DFT results

We ran vdW-DF2 on a (100) surface slab of Ni2AgSn (thickness ≈ 9 Å, indexed as {0001} in the underlying hexagonal cell, Bi substituted for the outermost Sn) and found that its near-Fermi-level density of states (DOS, window half-width ≈ 0.2 eV) is 0.613 states/eV per atom.
When a (110)-oriented RhPdAgIn surface (space group F-43m) (film 6.7 angstroms in thickness) is calculated with r2SCAN-L (remark: doubtful: it includes the strain energy of another functional's geometry), the surface energy per unit area is 1.25 J/m².
When Ti2WP2 (space group P4/mbm) is calculated with r2SCAN, the cell parameter a is 6.402 Å, the lattice constant c is 3.433 Å, the crystal density is 8.060 g cm⁻³, the mean nearest-neighbour (NN) spacing is 2.483 Å and the average nearest-neighbor distance around W (CN = 4) is 2.471 Å.
When HgZn3S2Se2 (space group Pmm2) is calculated with HSE06, the average volume per atom is 22.9 A^3/atom.
We ran PBEsol on Sn at the In position (SnIn) in ZnIn2 (space group Fm-3m) (1 of 16 replaced) (remark: doubtful) and found that its near-Fermi-level density of states (DOS, window half-width ≈ 0.4 eV) is 0.319 states/eV per atom.
We ran optB88-vdW on Ba2Zn2Al (space group C2/m) (remark: doubtful: it includes the strain energy of another functional's geometry) and found that its formation energy per atom is -0.26 eV/atom.
When Te at the vanadium position (Te_V) in alpha-zinc orthovanadate (1 of 4 replaced) is calculated with optB86b-vdW (remark: doubtful), the calculated width of the largest electronic gap close to EF is 1.552 eV. Measurements on undoped Zn3V2O8 (Cmce) find a band gap of 2.96 eV (powder, UV-vis absorption edge with integrating sphere).
When a (110)-oriented Ti2CoCu surface (space group Fm-3m) (film 4.2 angstroms in thickness) is calculated with HSE06, the work function Φ is 3.96 eV.